Lattice constant a: calculated and measured

### Rh3Se8 (R-3)
| source | value | notes |
|---|---|---|
| GGA-PBEsol | 8.462 Å | calculated |
| r²SCAN | 8.566 Å | calculated |
| lab | 8.489 Å | diffraction |
| lab | 8.544 Å | diffraction |

### EuIn2As2 (P63/mmc)
| source | value | notes |
|---|---|---|
| GGA-PBEsol | 4.21 Å | calculated |
| LAK | 4.309 Å | calculated |
| revPBE+D3 | 4.205 Å | calculated |
| HSE | 4.24 Å | calculated |
| PBE+U | 4.292 Å | calculated |
| lab | 4.207 Å | single crystal, single-crystal X-ray diffraction |

### ScMnGe (P-62m)
| source | value | notes |
|---|---|---|
| GGA-PBEsol | 6.516 Å | calculated |
| r²SCAN | 6.844 Å | calculated |
| lab | 6.677 Å | - |

### hematophanite (Pb4Fe3O8Cl)
| source | value | notes |
|---|---|---|
| r²SCAN | 3.917 Å | calculated |
| lab | 3.915 Å | 295 K, neutron powder diffraction |
| lab | 3.91 Å | hematophanite, X-ray diffraction |
| lab | 3.905 Å | 10 K, neutron powder diffraction |